Simulation summary

DD-PBE0 run on 8H-SiC (P63mc) finished: calculated band gap = 2.68 eV; vs experiment: band gap 2.8 eV (8-layer polytype, optical)
optB88-vdW+U+SOC run on YFe2O6 (P-31m, trigonal) finished: magnetization M = 0.78 μB/atom